MgSnS2, sheet by DFT (LDA) → directionally averaged hole effective mass (harmonic mean) 1.268 m_0
Pb3ZrTi2O9 [Cmm2], at a pressure of 7.5 GPa by PET-OMAD-S (machine-learned potential) → volume per atom 12.4 A^3/atom
Co2Cu [P-3m1] by RPBE (remark: doubtful: it includes the strain energy of another functional's geometry) → ΔH_f 0.08 eV per atom
Pt4S3Se3Te2 [Pm] by DFT-PBEsol → density of states within about 0.4 eV of the Fermi energy 0.243 states/eV per atom
BaFeO3 [P63/mmc] by WC → net magnetic moment μ 0.40 μB per atom [experimental value: BaFeO3 (cubic perovskite, Pm-3m): saturation moment per atom 0.7 μB (powder, in a saturating field, magnetisation)]
TaNbN2 [Pmm2], +2.4% biaxial strain in the (100) plane by PET-MAD-S 1.6 (machine-learned potential) → volume per atom 11.3 A^3/atom
Fe8PtNi3 [P-3m1] by DFT-r2SCAN → volume per atom 12.3 A^3/atom
V2Se5 [P2/m], at a pressure of 3 GPa by DFT-PBEsol → volume per atom 23.4 A^3/atom
Pb4SnSe5 [I4/mmm], +3% biaxial (001) strain at constant perpendicular cell length by DFT-HSE06 → calculated minimum direct band gap 0.516 eV
ordered Mg0.75Hg0.25S0.25Te0.75 [Pmm2] by r²SCAN+SOC (remark: doubtful: it includes the strain energy of another functional's geometry) → ΔH_f -0.90 eV per atom
ordered MoSSe0.5Te0.5 [Pm] by vdW-DF (remark: doubtful: it includes the strain energy of another functional's geometry) → ΔH_f -0.66 eV per atom
SnPbSi6 [R3m] by RPBE → volume per atom 24.9 A^3/atom
CdSiNSb [P3m1], at a pressure of 1.5 GPa by DFT-r2SCAN → volume change -1.998 %
KAgBrI [R3m] by HSE06@PBE → calculated minimum direct band gap 3.313 eV
Ta2Si3C3Sn2 [R3m], lattice parameters set to Ge2Si3C3Sn2 values by r²SCAN+rVV10 → density of states within about 0.2 eV of the Fermi energy 0.573 states/eV per atom
cubic perovskite CsHgF3 [Pm-3m] by PET-MAD-S 1.6 (machine-learned potential) → shear modulus (VRH average) 17.78 GPa, Hill Young's modulus E_H 48.38 GPa, elastic stiffness constant C11 89.84 GPa, elastic stiffness constant C12 41.64 GPa, elastic stiffness constant C44 14.48 GPa, Poisson's ratio (Hill) 0.360
stannite-type Cu2HgSnSe4 by MACE-MPA-0 (machine-learned potential) → ΔH_f -0.29 eV per atom
NaBrF2 [R-3m] by DFT-PBEsol → lowest optical-branch frequency at the BZ center (negative for an imaginary mode) -80.00 cm^-1, direction-averaged optical dielectric constant 2.489, direction-averaged n(0) 1.578, optical birefringence (extraordinary minus ordinary) 0.257
W2TiGeSi5 [I4mm], +3% biaxial strain in the (001) plane by DFT-PBE → density of states within about 0.2 eV of the Fermi energy 0.259 states/eV per atom
Ba3AsBi [P63/mmc] by DFT-r2SCAN (remark: doubtful: it includes the strain energy of another functional's geometry) → ΔH_f -1.04 eV per atom
Sr3TiRuO7 [I4mm], -4.5% biaxial strain in the (110) plane by r²SCAN+rVV10 → net magnetic moment μ 0.17 μB per atom
Fe3NiB2 [Fmm2] by DFT-PBEsol → volume per atom 8.7 A^3/atom
TiSnS2Se2, two-dimensional (2D) nanosheet by DFT-PBE → calculated bandgap 0.55 eV
ordered Ta0.5Nb0.5ZrO4 [P-4m2], at a pressure of 5 GPa by DFT-PBEsol (remark: doubtful) → density of states within about 0.4 eV of the Fermi energy 0.523 states/eV per atom
gadolinium orthogallate (GdGaO3) [R-3c] by SevenNet-0 (machine-learned potential) → volume per atom 11.6 A^3/atom
ordered In0.5Ga0.5P0.5As0.5 [P3m1], ε_biax = -0.5% in the (11-20) plane by r²SCAN+D4 → calculated bandgap 0.75 eV
MgZnSi2O6 [R3], -1.2% uniaxial strain along [11-20] by DFT-PBEsol → calculated bandgap 4.62 eV
8H-zinc monosulfide, +4.5% strain applied along the [0001] axis by DFT (LDA) → ΔE vs. the undeformed cell 14.54 meV/atom, uniaxial tensile stress (negative in compression) 5.528 GPa
ordered Si0.5Sn0.5 [P63mc] by GFN1-xTB (tight binding) → volume per atom 27.5 A^3/atom
MnVAsP [P3m1], at a pressure of 1.5 GPa by PET-OMat-S (machine-learned potential) → volume per atom 14.0 A^3/atom
titanium(IV) bromide (TiBr4) [C2/c] by PBE+D3(BJ) → volume per atom 29.0 A^3/atom [experimental value: TiBr4 (Pa-3): volume 35.67 Å³/atom (diffraction)]
CuGaOSe [R3m] by WC → density of states within about 0.2 eV of the Fermi energy 0.418 states/eV per atom, ⟨v_F⟩ 3.018 10⁵ m/s